First-principles data

With HSE06, we obtain for antifluorite Rb$_{2}$Te (-2% uniaxial strain along [001]) a calculated smallest direct gap of 2.794 eV. With PBEsol, we obtain for GaAl2BN4 [I-42m] a calculated smallest direct gap of 2.980 eV. Experimentally, Li3Sb (Fm-3m) has a smallest direct gap of 3.1 eV (film, optical). With HSE06@PBE, we obtain for Li3Sb [Fm-3m] (-0.8% biaxial strain in the (001) plane) a calculated smallest direct gap of 3.089 eV. In experiments on InP (F-43m), the band gap is 1.35 eV (300 K). Calculations on InP with GW (G0W0 from PBE) yield a calculated smallest direct gap of 1.194 eV. Measurements on unstrained SiO2 (P42/mnm) find an optical gap of 8.75 eV (single crystal, 290 K, optical absorption threshold). With PBE0@PBE, we obtain for β-cristobalite SiO$_{2}$ [I$\bar{4}$2d] (+2% uniaxial strain along [001], other dimensions held) a calculated smallest direct gap of 8.293 eV. In experiments on unstrained SrCl2 (Fm-3m), the band gap is 7.5 eV (Cl K and L2). With GW (G0W0 from LDA), we obtain for cubic SrCl$_{2}$ (+1% biaxial strain in the (001) plane) a calculated smallest direct gap of 7.971 eV. With r2SCAN, we obtain for rhombohedral NaInSe$_{2}$ [R$\bar{3}$m] (+1.2% biaxial strain in the (0001) plane) a calculated smallest direct gap of 1.775 eV. With HSE06@PBE, we obtain for tetragonal KNaTe [P4/nmm] a calculated smallest direct gap of 2.800 eV. Measurements on unstrained BaF2 (fluorite, Fm-3m) find a smallest direct gap of 11.0 eV (single crystal, Γ15-Γ1 interband transition, above exciton peak, reflection spectra). With WC, we obtain for frankdicksonite (BaF$_{2}$) (-1.2% uniaxial strain along [001]) a calculated smallest direct gap of 6.920 eV. With SCAN, we obtain for cubic Cs$_{2}$AgSbCl$_{6}$ a calculated smallest direct gap of 2.587 eV. With PBE, we obtain for Ge3Si [P-4m2] (+1.5% biaxial strain in the (001) plane) a calculated smallest direct gap of 0.467 eV. In the lab, unstrained GaN (P63mc) shows a band gap of 3.5 eV (bulk). Calculations on wurtzite GaN [P63mc] (-2.25% biaxial strain in the (0001) plane, other dimensions held) with PBE yield a calculated smallest direct gap of 2.147 eV. In the lab, LuPO4 (I41/amd) shows a band gap of 8.3 eV. Calculations on zircon-type LuPO4 [I41/amd] with HSE06@PBE yield a calculated smallest direct gap of 7.996 eV. Experimentally, LiF (Fm-3m) at ambient pressure has a band gap of 13.6 eV (direct, at zone centre). With PBE+D3(BJ), we obtain for LiF (at 4.5 GPa) a calculated smallest direct gap of 9.868 eV. Measurements on CaMg2N2 (P-3m1) find a band gap of 3.2 eV (trigonal P-3m1, powder, 300 K, diffuse reflectance). Calculations on trigonal CaMg$_{2}$N$_{2}$ [P$\bar{3}$m1] with PBEsol yield a calculated smallest direct gap of 2.129 eV. Measurements on CdSe (F-43m) find a band gap of 1.7 eV (sphalerite, 300 K, direct). With mBJ, we obtain for zinc-blende CdSe [F-43m] a calculated smallest direct gap of 1.940 eV. Experiment gives unstrained AlAs (F-43m) a smallest direct gap of 3.1 eV. Calculations on AlAs (+0.75% uniaxial strain along [111]) with HSE06 yield a calculated smallest direct gap of 2.805 eV. With GW (G0W0 from PBE), we obtain for tetragonal LiBGeO$_{4}$ [I$\bar{4}$] (at 3 GPa) a calculated smallest direct gap of 7.890 eV. Calculations on rhombohedral LiYS$_{2}$ [R$\bar{3}$m] with r2SCAN+rVV10 yield a calculated smallest direct gap of 3.348 eV. With PBEsol0, we obtain for tetragonal B$_{2}$PSb [P$\bar{4}$m2] (at 8 GPa) a calculated smallest direct gap of 1.961 eV. With GW (G0W0 from PBE), we obtain for trigonal GaBNP [P3m1] a calculated smallest direct gap of 1.519 eV. Calculations on trigonal YAlN$_{2}$ [P3m1] (-2% biaxial strain in the (0001) plane) with HSE06@PBE yield a calculated smallest direct gap of 3.927 eV. In the lab, ZnS (2H, P63mc) at ambient pressure shows a band gap of 3.91 eV (2 K, gap at Gamma). Calculations on wurtzite ZnS [P63mc] (at 7.5 GPa) with HSE06@PBE yield a calculated smallest direct gap of 3.884 eV. With PBEsol, we obtain for tetragonal AlBAs$_{2}$ [P$\bar{4}$m2] a calculated smallest direct gap of 0.580 eV.